First-principles data

Within PBE+U, RbNiBO$_3$ (P2$_1$2$_1$2$_1$) is found to have a magnetic moment of 0.00 μB per atom.
Within GGA-PBEsol, InGa3Al2As6 (P3m1) (-0.5% biaxial strain in the (11-20) plane) (remark: doubtful: the gap is so narrow that the bands may be inverted) is found to have an electron effective mass of 0.06 electron masses.
HfSnGe$_2$O$_8$ (Cmm2) (+2.4% biaxial strain in the (010) plane) was studied in LDA, where its hole mass (harmonic mean over directions) equals 1.686 m_e.
Within rev-vdW-DF2, α-chromia (at 10 GPa) is found to have a magnetic moment of 0.00 μB per atom.
VRu2NiSi4 (Pm) (on the lattice of HfRu2NiSi4) was studied in r²SCAN, where its spin polarisation near the Fermi level equals 22.28 % and its largest spin moment on one atom equals 1.574 μB.
bcc tungsten was studied in EAM (force field), where its volume equals 15.8 Å³ per atom. Experiment gives it a volume of 15.85 Å³/atom (diffraction).
K$_3$Cl$_2$Br (I4/mmm) (+3% uniaxial strain along [110]) was studied in GGA-PBEsol, where its calculated smallest direct gap equals 4.605 eV.
CoNiSi$_4$ (P4/mmm) (+1% biaxial strain in the (001) plane) was studied in GGA-PBE, where its lattice constant a equals 3.859 Å, its lattice constant c equals 5.315 Å, its density equals 4.825 g/cm³, its mean distance to the nearest neighbour equals 2.336 Å, its shortest distance from Co to its first shell of neighbours equals 2.332 Å and its longest distance from Co to its first shell of neighbours equals 2.332 Å.